Computed values

Compound; Space group; System; experiment; Functional; Result
In₂Al₄N₅P; P3m1; +1% biaxial strain in the (0001) plane; -; GGA-PBEsol; "a-axis length 3.386 Å; unit-cell edge length c 16.48 Å; volumetric mass density 4.452 g/cm^3; mean nearest-neighbour (NN) spacing 1.960 Å; shortest Al–neighbor distance in the first coordination shell 1.869 Å; longest Al bond length in the first coordination shell 2.024 Å"
L12 Ni₃Pd; Pm-3m; spins ferromagnetic; -; GGA-PBE; "a-axis length 3.644 Å; volumetric mass density 9.691 g/cm^3; mean nearest-neighbour (NN) spacing 2.577 Å"
HgS; P3121; -; a = 4.149, c = 9.495 Å (α, cinnabar), density 8.1 g/cm³ (trigonal, red, 293 K); GGA-PBEsol; "a-axis length 3.874 Å; unit-cell edge length c 9.508 Å; volumetric mass density 9.380 g/cm^3; mean nearest-neighbour (NN) spacing 2.659 Å; shortest Hg–neighbor distance in the first coordination shell 2.659 Å; longest Hg bond length in the first coordination shell 2.876 Å"
Sc2AlAs3; P-6m2; -; -; GGA-PBE; "a-axis length 3.829 Å; unit-cell edge length c 9.658 Å; volumetric mass density 4.626 g/cm^3; mean nearest-neighbour (NN) spacing 2.725 Å"
Mo₅B₂Si; I4/mcm; at 10 GPa; "Mo5B2Si (I4/mcm) at ambient pressure: a = 6.027, c = 11.067 Å; Mo5B2Si (T2, tetragonal D8, I4/mcm) at ambient pressure: density 8.8 g/cm³"; GGA-PBEsol; "a-axis length 5.937 Å; unit-cell edge length c 10.89 Å; volumetric mass density 9.164 g/cm^3; mean nearest-neighbour (NN) spacing 2.268 Å; shortest B–neighbor distance in the first coordination shell 2.045 Å; longest B bond length in the first coordination shell 2.361 Å"
CaOsO₃; I4/mcm; -; -; GGA-PBE; "a-axis length 5.612 Å; unit-cell edge length c 7.650 Å; volumetric mass density 7.673 g/cm^3; mean nearest-neighbour (NN) spacing 2.066 Å; shortest Ca–neighbor distance in the first coordination shell 2.376 Å; longest Ca bond length in the first coordination shell 2.376 Å"
Ir2GeSi; P21; -0.75% biaxial strain in the (001) plane; -; GGA-PBE; "a-axis length 4.809 Å; unit-cell edge length b 4.801 Å; unit-cell edge length c 4.898 Å; volumetric mass density 14.25 g/cm^3; mean nearest-neighbour (NN) spacing 2.507 Å; shortest Ge–neighbor distance in the first coordination shell 2.524 Å"
Ag5CuSn2; Pm; +1.5% uniaxial strain along [100]; -; GGA-PBE; "a-axis length 5.227 Å; unit-cell edge length b 4.788 Å; unit-cell edge length c 5.992 Å; volumetric mass density 9.304 g/cm^3; mean nearest-neighbour (NN) spacing 2.917 Å; shortest Sn–neighbor distance in the first coordination shell 2.903 Å"
LiCaGaAs₂; P3m1; -3.6% biaxial strain in the (0001) plane; -; GGA-PBEsol; "a-axis length 4.008 Å; unit-cell edge length c 7.090 Å; volumetric mass density 4.488 g/cm^3; mean nearest-neighbour (NN) spacing 2.529 Å; shortest Ca–neighbor distance in the first coordination shell 2.830 Å; longest Ca bond length in the first coordination shell 3.337 Å"
stannite copper zinc tin sulphide; -; -1.6% uniaxial strain along [001]; unstrained Cu2ZnSnS4 (kesterite, I-42m): a = 5.427, c = 10.848 Å (powder, X-ray diffraction), density 4.567 g/cm³ (powder, X-ray density, X-ray diffraction); r²SCAN; "a-axis length 5.436 Å; unit-cell edge length c 10.68 Å; volumetric mass density 4.625 g/cm^3; mean nearest-neighbour (NN) spacing 2.317 Å; shortest S–neighbor distance in the first coordination shell 2.292 Å; longest S bond length in the first coordination shell 2.436 Å"
1T-platinum(IV) selenide; -; +3% biaxial strain in the (0001) plane; "unstrained PtSe2 (P-3m1): density 9.53 g/cm³; unstrained PtSe2 (trigonal, C6, P-3m1): a = 3.724, c = 5.062 Å"; PBE+D3(BJ); "a-axis length 3.885 Å; unit-cell edge length c 4.634 Å; volumetric mass density 9.679 g/cm^3; mean nearest-neighbour (NN) spacing 2.553 Å; shortest Se–neighbor distance in the first coordination shell 2.553 Å; longest Se bond length in the first coordination shell 2.553 Å"
HfGe3O8; Cmmm; -2.4% biaxial strain in the (001) plane; -; r²SCAN; "a-axis length 6.176 Å; unit-cell edge length b 6.297 Å; unit-cell edge length c 6.051 Å; volumetric mass density 7.400 g/cm^3; mean nearest-neighbour (NN) spacing 1.886 Å; shortest Ge–neighbor distance in the first coordination shell 1.844 Å"
Y₂CoGa₈; P4/mmm; -2% uniaxial strain along [001]; unstrained Y2CoGa8 (tetragonal Ho2CoGa8 type, P4/mmm): a = 4.249, c = 11.053 Å (powder XRD); GGA-PBE; "a-axis length 4.268 Å; unit-cell edge length c 10.93 Å; volumetric mass density 6.629 g/cm^3; mean nearest-neighbour (NN) spacing 2.757 Å; shortest Ga–neighbor distance in the first coordination shell 2.487 Å; longest Ga bond length in the first coordination shell 3.018 Å"
Ti3V2N5; Immm; -1.5% uniaxial strain along [100]; -; r²SCAN; "a-axis length 2.913 Å; unit-cell edge length b 4.198 Å; unit-cell edge length c 14.90 Å; volumetric mass density 5.748 g/cm^3; mean nearest-neighbour (NN) spacing 2.074 Å; shortest V–neighbor distance in the first coordination shell 2.072 Å"
lanthanum lutetium oxide; R-3c; -; -; r²SCAN; "a-axis length 5.971 Å; unit-cell edge length c 14.39 Å; volumetric mass density 8.113 g/cm^3; mean nearest-neighbour (NN) spacing 2.226 Å"
Ga₄AlPAs₄; R3m; -; -; GGA-PBEsol; "a-axis length 3.974 Å; unit-cell edge length c 48.68 Å; volumetric mass density 4.763 g/cm^3; mean nearest-neighbour (NN) spacing 2.421 Å; shortest P–neighbor distance in the first coordination shell 2.358 Å; longest P bond length in the first coordination shell 2.408 Å"
mitrofanovite Pt₃Te₄; -; +2% biaxial strain in the (0001) plane; unstrained Pt3Te4 (R-3m): a = 3.988, c = 35.39 Å (diffraction); PBE+D3(BJ); "a-axis length 4.082 Å; unit-cell edge length c 34.03 Å; volumetric mass density 11.11 g/cm^3; mean nearest-neighbour (NN) spacing 2.667 Å; shortest Pt–neighbor distance in the first coordination shell 2.635 Å; longest Pt bond length in the first coordination shell 2.743 Å"
K₂Be₂AsSb; P-6m2; -; -; GGA-PBEsol; "a-axis length 4.044 Å; unit-cell edge length c 10.49 Å; volumetric mass density 3.272 g/cm^3; mean nearest-neighbour (NN) spacing 2.708 Å"
Cd2AsCl; P3m1; -1.2% biaxial strain in the (0001) plane; -; GGA-PBE; "a-axis length 4.438 Å; unit-cell edge length c 7.136 Å; volumetric mass density 4.572 g/cm^3; mean nearest-neighbour (NN) spacing 2.631 Å; shortest As–neighbor distance in the first coordination shell 2.567 Å; longest As bond length in the first coordination shell 2.578 Å"
LiC12; P6/mmm; +1.2% uniaxial strain along [1-100]; unstrained LiC12 (second-stage graphite intercalation compound, P6/mmm): a = 4.288, c = 7.065 Å; PBE+D3(BJ); "a-axis length 4.326 Å; unit-cell edge length c 6.996 Å; volumetric mass density 2.228 g/cm^3; mean nearest-neighbour (NN) spacing 1.500 Å; shortest Li–neighbor distance in the first coordination shell 2.338 Å; longest Li bond length in the first coordination shell 2.348 Å"
GaAlN₂; Cm; -1% biaxial strain in the (010) plane; -; GGA-PBE; "a-axis length 11.54 Å; unit-cell edge length b 3.193 Å; unit-cell edge length c 5.435 Å; volumetric mass density 4.691 g/cm^3; mean nearest-neighbour (NN) spacing 1.910 Å; shortest Ga–neighbor distance in the first coordination shell 1.948 Å"
AuInSeTe; P3m1; at 2 GPa; -; GGA-PBE; "a-axis length 4.417 Å; unit-cell edge length c 7.161 Å; volumetric mass density 7.114 g/cm^3; mean nearest-neighbour (NN) spacing 2.648 Å"
Co₃Ni₂Cu₃Al₈; Pmm2; at 5 GPa; -; GGA-PBEsol; "a-axis length 2.840 Å; unit-cell edge length b 5.716 Å; unit-cell edge length c 11.46 Å; volumetric mass density 6.253 g/cm^3; mean nearest-neighbour (NN) spacing 2.446 Å; shortest Ni–neighbor distance in the first coordination shell 2.433 Å"
Ti₃Co₃Ge₂Si; P-6; -; -; GGA-PBEsol; "a-axis length 6.033 Å; unit-cell edge length c 3.726 Å; volumetric mass density 6.982 g/cm^3; mean nearest-neighbour (NN) spacing 2.397 Å"